DFT results

Task: estimate the HSE06 result for trigonal NiSiP₂ (No. 156) (remark: doubtful: it includes the strain energy of another functional's geometry).
Answer: formation energy -0.25 eV/atom

Task: estimate the HSE06 result for β-Ba₂TiO₄.
Answer: formation energy -3.13 eV/atom
In the lab, Ba2TiO4 (P21/c) shows a formation enthalpy of -2243 kJ/mol.

Task: estimate the vdW-DF2 result for orthorhombic TiTaW₂ (No. 44).
Answer: formation energy -0.07 eV/atom

Task: estimate the optPBE-vdW result for tetragonal FeCoNi (No. 123) (remark: doubtful: it includes the strain energy of another functional's geometry).
Answer: formation energy 0.01 eV/atom

Task: estimate the r²SCAN result for CaAuAs (P-6m2).
Answer: formation energy -0.96 eV/atom

Task: estimate the SOGGA result for monoclinic IrAu₂Zn₆ (No. 12) (remark: doubtful: it includes the strain energy of another functional's geometry).
Answer: formation energy -0.21 eV/atom

Q: What does HSE06 give for monoclinic ordered MgTe₀.₅S₂.₅ (No. 15) (remark: doubtful: it includes the strain energy of another functional's geometry)?
A: The formation energy is -0.56 eV/atom.

Q: What does LDA give for orthorhombic Ag₃PS₄ (No. 31) (remark: doubtful: it includes the strain energy of another functional's geometry)?
A: The formation energy is -0.23 eV/atom.

Task: estimate the N12 result for monoclinic Sr₂AlGeBi (No. 11).
Answer: formation energy -0.42 eV/atom

Task: estimate the SG4 result for trigonal Pb₂SnSSe₂ (No. 164) (remark: doubtful: it includes the strain energy of another functional's geometry).
Answer: formation energy -0.48 eV/atom

Q: What does HSE06 give for monoclinic MgZn₃Cd₂S₂Se₄ (No. 8)?
A: The formation energy is -0.93 eV/atom.

Task: estimate the HSE06 result for PtGeS (Pca21) (remark: doubtful: it includes the strain energy of another functional's geometry).
Answer: formation energy -0.71 eV/atom

Task: estimate the r2SCAN+SOC result for rhombohedral HgInPSe (No. 160) (remark: doubtful: it includes the strain energy of another functional's geometry).
Answer: formation energy -0.35 eV/atom

Q: What does r²SCAN give for monoclinic HfWO₅ (No. 6)?
A: The formation energy is -2.85 eV/atom.

Q: What does r²SCAN give for tetragonal CaRhSi (No. 129)?
A: The formation energy is -0.89 eV/atom.

Q: What does r2SCAN+rVV10 give for orthorhombic Ti₃B₄ (No. 71) (remark: doubtful: it includes the strain energy of another functional's geometry)?
A: The formation energy is -1.01 eV/atom.

Q: What does HSE06 give for tetragonal Rb₂AgBiCl₆ (No. 87)?
A: The formation energy is -1.42 eV/atom.

Q: What does r2SCAN-L give for triclinic ordered Ir₂Te₀.₇₅S₂.₂₅ (No. 1) (remark: doubtful: it includes the strain energy of another functional's geometry)?
A: The formation energy is -0.28 eV/atom.

Q: What does r2SCAN+D4 give for monoclinic In₃BAs₂Sb₂ (No. 8) (remark: doubtful: it includes the strain energy of another functional's geometry)?
A: The formation energy is -0.07 eV/atom.

Task: estimate the vdW-DF3-opt1 result for Ba2HgAsSb (P21/m) (remark: doubtful: it includes the strain energy of another functional's geometry).
Answer: formation energy -0.90 eV/atom

Task: estimate the PET-OMat-S (machine-learned potential) result for orthorhombic LaAl₂SnSi (No. 63).
Answer: formation energy -0.30 eV/atom

Task: estimate the GGA-PBEsol result for tetragonal VCrFe₄Pt₁₈ (No. 139) (remark: not the ground state).
Answer: formation energy -0.23 eV/atom

Task: estimate the r²SCAN result for monoclinic SrLaGa₂ (No. 11).
Answer: formation energy -0.60 eV/atom

Task: estimate the GGA-PBEsol result for Ta3Ru (Fm-3m).
Answer: formation energy -0.21 eV/atom

Task: estimate the HSE06 result for Y3IrO (Cmcm) (remark: doubtful: it includes the strain energy of another functional's geometry).
Answer: formation energy -1.65 eV/atom

Q: What does r²SCAN give for orthorhombic BaPd₂Al (No. 59)?
A: The formation energy is -0.77 eV/atom.

Q: What does MACE-MPA-0+D3(BJ) (machine-learned potential) give for monoclinic CdMgZn₄O₆ (No. 8)?
A: The formation energy is -1.70 eV/atom.

Task: estimate the PET-OMat-S (machine-learned potential) result for Ti2TaNb3 (P-1).
Answer: formation energy 0.03 eV/atom

Q: What does GGA-PBEsol give for tetragonal Sc₄ZrTaCo₆ (No. 139)?
A: The formation energy is -0.33 eV/atom.

Task: estimate the r2SCAN+D3(BJ) result for ZnTeMoO6 (P21212).
Answer: formation energy -1.69 eV/atom

Q: What does HSE06 give for rhombohedral Fe₂RuB₃ (No. 155)?
A: The formation energy is 0.18 eV/atom.

Task: estimate the PET-OMat-S (machine-learned potential) result for tetragonal HfPd₄Au₄ (No. 139).
Answer: formation energy -0.45 eV/atom